DFT results

Calculations on As1 Ge8 P7 Ru2 (#1) (close pair) with HSE06 yield a calculated largest E$_{g}$ near the Fermi energy of 1.891 eV and a calculated E$_{LUMO}$ − E$_{HOMO}$ of 1.891 eV.
Calculations on a (11$\bar{2}$0)-oriented surface of As1 Ga3 In1 Sb3 (#160) (10.8 Å film) with r2SCAN yield an electron affinity (EA) of 4.06 eV.
With PBEsol, we obtain for Ag1 B1 S2 (#161) a static dielectric constant κ of 7.4.
Calculations on a neutral P vacancy (site 2 of 2) in Sr4P2ClBr (P2/m) (32-atom cell) with r2SCAN yield a mean outward relaxation of the nearest neighbours around the defect of 0.055 angstrom and a maximum host-atom displacement of 0.059 angstrom.
Calculations on a (101)-oriented surface of intermetallic Ba$_{5}$Zn$_{4}$Ga (#123) (11.7 Å film) with r2SCAN yield a mean nearest-neighbour distance of 3.316 angstrom, a z$_{max}$ − z$_{min}$ of the slab's atomic positions of 10.82 angstrom and a shortest interatomic distance of 2.662 angstrom.
Calculations on Ag2 Ca1 Se4 Si1 (#23) with r2SCAN yield an atomic volume of 24.5 Å³ per atom.
Calculations on the point defect Au$_{\mathrm{Zn}}$ (4-fold site) in zinc vanadium oxide (Zn$_{2}$VO$_{4}$) (#74) (1 in 8) with HISS yield a calculated largest E$_{g}$ near the Fermi energy of 2.111 eV, a calculated E$_{LUMO}$ − E$_{HOMO}$ of 2.111 eV, a net spin magnetization integrated over the cell of 3 μB and a highest spin magnetic moment among all atomic sites of 0.843 μB.
Calculations on the neutral point defect v$_{\mathrm{As}}$ (next to 1 B and 3 Ga) in As2 B1 Ga1 (#156) (36-atom cell, from the pure elements) with HSE06 (remark: doubtful: it includes the strain energy of another functional's geometry) yield an energy of formation of 1.84 eV.
With PBEsol, we obtain for a (100)-oriented surface of intermetallic TiRh$_{2}$Al (#139) (8.2 Å film) a DOS within ~0.2 eV of E$_{F}$ of 0.701 states/eV per atom.
With HSE06, we obtain for a (11$\bar{2}$0)-oriented surface of intermetallic NiAl$_{5}$ (#164) (7.0 Å film) a calculated band gap of 0.00 eV.
Calculations on Ti substituting for Nb (next to 9 Nb and 5 Ta) in Ta2Nb5 (C2/m) (1 in 20) with r2SCAN yield a substitution energy of 0.10 eV.
Calculations on intermetallic Co$_{4}$FePtNi$_{12}$ (#2) with EAM (force field) yield a shear sound speed (polycrystalline) of 2.739 km s⁻¹ and a Debye temperature from elastic constants of 409.8 K.
Calculations on Ru3Ge (P63/mmc) with rev-vdW-DF2 (remark: doubtful: the average over energy may be far from the value at the Fermi level itself, and can even change the other way) yield a DOS within ~0.4 eV of E$_{F}$ of 1.354 states/eV per atom.
With HSE06, we obtain for the point defect Zn$_{\mathrm{Bi}}$ in rhombohedral double perovskite Ba$_{2}$BiTaO$_{6}$ (1 in 4) (remark: doubtful: it includes the strain energy of another functional's geometry) a substitution energy of 0.26 eV.
With HSE06, we obtain for hafnium niobium molybdenum nitride (HfNb$_{3}$Mo$_{2}$N$_{6}$) (#156) a DOS within ~0.4 eV of E$_{F}$ of 0.314 states/eV per atom.
With WC, we obtain for LiCu2TaSe3S (Cm) a m$_{e}$* of 0.99 m_0.
Calculations on Al3 As1 Ga2 P4 (#44) with PET-OMat-S+D3(BJ) (machine-learned potential) yield a lowest zone-center optical phonon frequency (negative if imaginary) of 74.12 cm⁻¹.
Calculations on a (100)-oriented surface of nickel boride (Ni$_{3}$B) (#63) (5.4 Å film) with HSEsol (remark: doubtful: it includes the strain energy of another functional's geometry) yield a surface energy per unit area of 2.91 J/m2.
With LDA, we obtain for the point defect Mn$_{\mathrm{Ni}}$ in nickel silicide (NiSi$_{2}$) (#139) (under -0.75% of biaxial strain in the (001) plane, 1 in 8) a substitution energy of -0.17 eV.
With HSE06, we obtain for a (10$\bar{1}$0)-oriented surface of intermetallic YbCdSn (#189) (19.4 Å film) a calculated band gap of 0.00 eV. Measurements on bulk YbCdSn (P-62m) find a band gap of 0 eV (a metal, no gap).
Calculations on the (010) surface of Pb6Se5Te (C2/m) (19.6 Å film) with HISS yield a calculated direct gap E$_{g}$,dir of 0.848 eV.
Calculations on intermetallic ZrPtNiPd$_{3}$ (#160) with LDA (remark: doubtful: the cell and its end members may not have kept one structure) yield a ZrPtNi$_{4}$–ZrPtPd$_{4}$ mixing energy (F$\bar{4}$3m endmembers as reference) of 1.362 meV atom⁻¹.
With LDA, we obtain for a (11$\bar{2}$0)-oriented surface of silver thallium oxide (AgTlO$_{2}$) (#166) (12.0 Å film) a DOS within ~0.2 eV of E$_{F}$ of 0.211 states/eV per atom.
Calculations on Ge9C (Cm) with PBEsol yield a DOS within ~0.4 eV of E$_{F}$ of 0.082 states/eV per atom.